First-principles data

tetragonal ordered K0.5Rb0.5HF2 [I422, tetragonal] (pressure: 8 GPa) was studied in DFT (LDA), where its average volume per atom equals 11.4 A^3/atom.
B2 CoHf [Pm-3m, cubic] was studied in MACE-MPA-0 (machine-learned potential), where its average volume per atom equals 15.6 A^3/atom. Measurements on it find a volume of 15.84 Å³/atom (diffraction).
orthorhombic InGa2N2As [Imm2, orthorhombic] was studied in DFT (r2SCAN), where its average volume per atom equals 15.7 A^3/atom.
tetragonal CdPdAu6 [I4/mmm, tetragonal] (pressure: 6 GPa) was studied in rVV10, where its average volume per atom equals 17.7 A^3/atom.
Within SevenNet-0 (machine-learned potential), LuSbSe [I4/mmm] is found to have an average volume per atom of 25.0 A^3/atom.
zinc blende AlP was studied in DFT (r2SCAN), where its average volume per atom equals 20.6 A^3/atom.
Ir3Ga2Al [P4/mmm] was studied in MACE-MPA-0 (machine-learned potential), where its average volume per atom equals 14.0 A^3/atom.
Within r2SCAN-L, Ag2TlGaSSe3 [P1] is found to have an average volume per atom of 26.3 A^3/atom.
Within DFT (LDA), rhombohedral K2PbSnCl6 [R3, rhombohedral] is found to have an average volume per atom of 29.6 A^3/atom.
trigonal ZrMoSe3Te [P3m1, trigonal] (pressure: 1 GPa) was studied in r2SCAN+rVV10, where its average volume per atom equals 23.4 A^3/atom.
Zn2InAl2 [I4/mmm] was studied in DFT (LDA), where its average volume per atom equals 17.5 A^3/atom.
Within r2SCAN+D3(BJ)-ATM, InGaAs2 [R3m] is found to have an average volume per atom of 25.3 A^3/atom.